Calculated properties

## In2AlGaS2Se2 (Pm, monoclinic)
r²SCAN+D3(BJ) results
volume: 26 A^3/atom

## LiLu2O3H (Immm, orthorhombic)
WC results
hole conductivity effective mass (directional harmonic mean): 0.751 m0

## CsRb2TlCl4 (I4/mmm, tetragonal)
PBEsol results
E_form: -1.7 eV atom⁻¹

## AuRhF4 (Cmmm)
HSE06+D3(BJ) results
E_form: -1.1 eV atom⁻¹

## B5N2PAs2 (Cm, monoclinic)
PET-OMat-S (machine-learned potential) results
E_form: -0.1 eV atom⁻¹

## Nb4Ge3Sn (Pm, monoclinic)
r2SCAN results
theoretical density: 7.563 g/cm3
average nearest-neighbor distance: 2.698 Å
cell length a: 7.226 Å
b-axis length: 2.874 Å
unit-cell parameter c: 7.522 Å
∠(a, c) of the conventional cell: 95.48 degrees

## SrMgIn4Pd2 (Immm, orthorhombic)
HISS results
remark: without LO-TO splitting
highest-frequency Γ mode without LO–TO splitting: 332 cm-1

## Ti2HfNbRu4 (P4/mmm, tetragonal)
HSE06 results
volume: 15 A^3/atom

## MgZn5S2Se4 (Cm), -1% uniaxial strain along [001]
r2SCAN results
remark: without LO-TO splitting
highest-frequency Γ mode without LO–TO splitting: 352 cm-1

## BiMoN3 (Pmc21, orthorhombic)
r²SCAN-L results
remark: doubtful
conduction-band effective mass: 1.15 m0

## Rb2HfBrI5 (I4mm, tetragonal)
r2SCAN results
remark: doubtful
hole conductivity effective mass (directional harmonic mean): 0.801 m0

## HfZrZn (P63/mmc, hexagonal)
HSE06 results
electronic DOS in a window of about ±0.2 eV centered on the Fermi energy: 1.067 states/eV per atom

## SrLaAg2Ge2 (P-3m1, trigonal)
SevenNet-l3i5 (machine-learned potential) results
lowest Γ-point phonon frequency excluding acoustic modes (imaginary reported as negative): 34.26 cm-1

## vulcanite CuTe
rVV10 results
volume: 24 A^3/atom
lab value: volume 22.45 Å³/atom (diffraction)

## Ni3CuSn2 (P6/mmm, hexagonal)
PBEsol results
bulk modulus B_0: 133 GPa

## Se3S (P1, triclinic)
OFR2 results
calculated E_g: 1.5 eV

## MgZnGeSeS3 (P1, triclinic)
PBEsol results
conduction-band effective mass: 0.24 m0

## zinc-blende MgSe (F-43m), +1.6% biaxial strain in the (001) plane
SOGGA11 results
remark: doubtful: the cells may be in different spin or electronic states, so their differences needn't come from the stated change
volume: 28 A^3/atom

## LiBaF3 (Pm-3m)
r2SCAN results
volume: 13 A^3/atom

## MgIn2GeN4 (I-42m, tetragonal)
PBEsol results
conduction-band effective mass: 0.11 m0

## Si7C (Pmm2), -2.4% uniaxial strain along [100], other dimensions held
WC results
E_strained − E_unstrained: 5.594 meV atom⁻¹
tension-positive uniaxial stress: -4.338 GPa

## SrRhSi6 (P4/mmm)
PET-MAD-S 1.6 (machine-learned potential) results
E_form: -0.3 eV atom⁻¹

## Sn3Pb (Pm-3m)
LAK results
volume: 31 A^3/atom

## YSbOS2 (P4/nmm, tetragonal)
r²SCAN+D3(BJ) results
theoretical density: 4.779 g/cm3
average nearest-neighbor distance: 2.399 Å
cell length a: 3.844 Å
unit-cell parameter c: 13.68 Å
mean Y-site bond distance (CN = 4): 2.232 Å